MgFe2O4 (Fd-3m), (100) surface by r²SCAN (remark: may be polar) → γ_surf 1.24 J/m²
monoclinic Mg₂Si₂As₃P (C2) by HSE → calculated direct gap Eg^dir 1.84 eV, calculated band gap including spin-orbit coupling 1.80 eV, crystal density 3.29 g/cm³, energy relative to competing phases 3 meV atom⁻¹
FeSi-type OsSi (P213), (221) surface by r²SCAN (remark: may be polar) → γ_surf 2.54 J/m²
cubic Sr₂MgWO₆ (Fm-3m) by r²SCAN → crystal density 6.44 g/cm³, energy relative to competing phases 5 meV atom⁻¹, energy of cohesion 6.04 eV atom⁻¹
CeHgV2O8 (I-4m2) by HSE → calculated energy band gap 3.17 eV
rhombohedral Li₂Cu₃Ga (R-3m) by r²SCAN → modulus of rigidity 41 GPa, E-modulus 105 GPa
rutile WO₂ (P4₂/mnm) by r²SCAN → V/N 11.0 Å3/atom [expt.: WO2 (P21/c): volume 11.09 Å³/atom (diffraction)]
rhombohedral ZnAlAsSe (R3m) by derived from a search for surface states (r2SCAN) → fraction of the bulk semilocal band gap retained at the surface 100 %
orthorhombic Sr₅Fe₅O₁₄ (Pmmm), (010) slab by r²SCAN → γ_surf 1.11 J/m²
orthorhombic LiCN (Pnma) by r²SCAN → formation energy -0.33 eV atom⁻¹ [expt.: formation enthalpy -121 kJ/mol]
orthorhombic InSiAs (Imm2), Br interstitial by r2SCAN+rVV10, against HSE06's band edges → donor energy level below the bottom of the conduction band 0.25 eV, deepest defect transition level, from the nearer of the VBM and CBM 0.25 eV
Ho2NiSi3 (P6/mmm) by r²SCAN → average formation energy E_f for a vacancy set 2.23 eV
tetragonal ordered Mg₀.₄Cd₀.₆Se (I-4m2) by G₀W₀@r2SCAN (with r2SCAN's spin-orbit coupling added) → calculated G0W0+SOC direct band gap 2.58 eV, calculated energy of the minimum direct gap above Eg in G₀W₀ with SO coupling 0.00 eV
rhombohedral Rb₂GeTe₃O₁₂ (R-3m), H interstitial by a hydrogen-like model (on r2SCAN's band mass) (remark: a hydrogen-like estimate) → DD-RSH-CAM depth of the defect's deepest level from the nearer band edge 0.03 eV, interstitial H donor level below the CBM (DD-RSH-CAM) 0.03 eV
Cs4Mg3Cl10 (Cmce) by HSE → calculated direct gap Eg^dir 6.59 eV
triclinic Ti₄Nb₃Mo₂ (P-1), (010) slab by GGA-PBEsol → γ_surf 2.23 J/m²
ZrCoGa2 (I4mm) by r²SCAN → V/N 15.1 Å3/atom
orthorhombic Er₂PtS (Cmcm) by r²SCAN (remark: 4f moments left out) → net magnetic moment μ 0.00 μB per atom
rhombohedral Bi₃InO₆ (R-3) by r²SCAN → V/N 16.6 Å3/atom
tetragonal MnFeCo₂ (P4/mmm) by r²SCAN → crystal density 8.27 g/cm³, energy relative to competing phases 15 meV atom⁻¹, energy of cohesion 4.54 eV atom⁻¹, Fermi-level density of states 0.32 per eV per atom
MgCd3Te4 (P-43m) by HSE → calculated direct gap Eg^dir 1.99 eV
monoclinic CaCdGa (C2/m) by r2SCAN+rVV10 → crystal density 5.34 g/cm³, energy relative to competing phases 9 meV atom⁻¹, energy of cohesion 2.67 eV atom⁻¹, Fermi-level density of states 0.35 per eV per atom
Ba7CdAl16O32 (P1), no spin by r2SCAN0 → calculated energy band gap 5.90 eV
Sc2SiSe (R-3m) by r2SCAN+rVV10 → formation energy -1.34 eV atom⁻¹